Calculated properties

Q: What does r²SCAN give for Na2LiSn [F-43m]?
A: The volume is 24.1 Å³/atom.

In experiments on NaMnO2 (Pmmn), the volume is 10.84 Å³/atom (diffraction).
Q: What does r2SCAN+U+rVV10 give for β-sodium manganese dioxide?
A: The volume is 10.6 Å³/atom.

Q: What does r²SCAN give for ThMnCuGe2 [I-4m2]?
A: The volume is 18.3 Å³/atom.

Q: What does r²SCAN give for Mn2TiTcO6 [R3]?
A: The volume is 10.9 Å³/atom.

Task: estimate the r²SCAN result for Mn4Ni4PtSn [R-3m].
Answer: volume 13.5 Å³/atom

Q: What does GGA-PBE give for ordered Mg0.5Zn0.5F2 [I-4m2]?
A: The volume is 13.1 Å³/atom.

Task: estimate the r²SCAN result for TiVMn [Imma].
Answer: volume 14.4 Å³/atom

Q: What does r2SCAN+U give for LiCoP3O9 [P21]?
A: The volume is 11.1 Å³/atom.

Q: What does r2SCAN+rVV10 give for Hf5Co4Te2 [I4/mmm]?
A: The volume is 18.8 Å³/atom.

Measurements on Mn2SiO4 (Pnma) find a volume of 11.62 Å³/atom (diffraction).
Task: estimate the r²SCAN result for Mn2SiO4 (manganese orthosilicate) [Pc].
Answer: volume 13.3 Å³/atom

As measured, LiNbWO6 (P-421m) has a volume of 11.29 Å³/atom (diffraction).
Task: estimate the HSE06 result for LiNbWO6 [P-42_1m].
Answer: volume 11.3 Å³/atom

Task: estimate the r²SCAN result for GdRuAl4 [Cmcm].
Answer: volume 18.2 Å³/atom

Experiment gives Te3Cl2 (P21/c) a volume of 30.26 Å³/atom (diffraction).
Task: estimate the r2SCAN+rVV10 result for Te3Cl2 (tritellurium dichloride) [P2_1/c].
Answer: volume 32.7 Å³/atom

Task: estimate the GGA-PBE result for Lu2Hf2O7 (lutetium hafnate) [Cm].
Answer: volume 12.7 Å³/atom

Task: estimate the r²SCAN result for La2RhTl8 [P4/mmm].
Answer: volume 27.0 Å³/atom

Q: What does r2SCAN+U give for Ba4Cu3FeO8 [P4_2/mmc]?
A: The volume is 15.4 Å³/atom.

Task: estimate the r²SCAN result for In2PbP2 [P6_3/mmc].
Answer: volume 26.0 Å³/atom

Q: What does r²SCAN give for EuBrCl [Pnma]?
A: The volume is 26.9 Å³/atom.

Task: estimate the r2SCAN+U result for K2FeO4 (potassium ferrate) [P-3m1].
Answer: volume 17.1 Å³/atom

Q: What does r²SCAN give for LuHf4Ga4As [Pmmn]?
A: The volume is 19.3 Å³/atom.

Task: estimate the r²SCAN result for Tl4GeTe3 [I4/mcm] (spin-unpolarized).
Answer: volume 31.4 Å³/atom

Task: estimate the r²SCAN result for Rb3SrTlSn3 [Cmc2_1].
Answer: volume 43.6 Å³/atom

Task: estimate the GGA-PBE result for KMnFeF6 [F-43m].
Answer: volume 14.9 Å³/atom

Q: What does r²SCAN give for Ni6GaSe2 [I4mm]?
A: The volume is 13.1 Å³/atom.

Q: What does r²SCAN give for LaYSb [I4/mmm] (spin-unpolarized)?
A: The volume is 31.4 Å³/atom.

Task: estimate the r2SCAN+U result for K2MnO2 [I4/mmm].
Answer: volume 20.3 Å³/atom

Task: estimate the r²SCAN result for PbPoS3 [Pnma].
Answer: volume 26.7 Å³/atom

Q: What does r2SCAN+U give for ZnFeMoO4 [Imma]?
A: The volume is 11.3 Å³/atom.

Task: estimate the r²SCAN result for Sr8YNi [P-3m1].
Answer: volume 48.3 Å³/atom

Q: What does r2SCAN+D4 give for NSe2Br3 [P2_1/m]?
A: The volume is 31.4 Å³/atom.

Q: What does r²SCAN give for NaGaBr2F2 [Cmcm]?
A: The volume is 22.1 Å³/atom.

When MgVO3 (Cmmm) is measured, the volume is 13.88 Å³/atom (diffraction).
Q: What does r²SCAN give for MgVO3 [R3c]?
A: The volume is 9.8 Å³/atom.